Calculated properties

WC run on NaCl-type SnAs, 1.5 GPa (remark: without LO-TO splitting) finished: top zone-centre optical mode = 104 1/cm
DFT (LDA) run on B2 ScCu in Pm-3m (remark: without LO-TO splitting) finished: top zone-centre optical mode = 196 1/cm
DFT (PBEsol) run on β-Sn in I41/amd, at 4.5 GPa (remark: without LO-TO splitting) finished: top zone-centre optical mode = 153 1/cm; vs measured: Sn (beta-Sn, body-centred tetragonal, I41/amd) at ambient pressure: highest zone-centre phonon 125.1 cm⁻¹ (300 K, Raman scattering)
MACE-MPA-0 (machine-learned potential) run on B2 PdCu in Pm-3m, no. 221, uniaxially strained by +2% along [110] (remark: without LO-TO splitting) finished: top zone-centre optical mode = 202 1/cm
DFT (PBEsol) run on NaCl-type SrTe, uniaxially strained by -2% along [001] (remark: without LO-TO splitting) finished: top zone-centre optical mode = 138 1/cm
SevenNet-0+D3(BJ) (machine-learned potential) run on BN in F-43m, no. 216, -3% equibiaxial strain in (001) (remark: without LO-TO splitting) finished: top zone-centre optical mode = 845 1/cm; vs measured: unstrained BN (F-43m): highest zone-centre phonon 1054 cm⁻¹
DFT (PBEsol) run on zinc-blende ZnS in F-43m, -0.5% uniaxial strain along [111] (remark: without LO-TO splitting) finished: top zone-centre optical mode = 282 1/cm; vs measured: unstrained ZnS (F-43m): highest zone-centre phonon 277 cm⁻¹ (Raman scattering at room temperature)
DFT (LDA) run on rock salt SrS (remark: without LO-TO splitting) finished: top zone-centre optical mode = 194 1/cm; vs measured: zone-centre TO phonon 194 cm⁻¹ (NaCl type)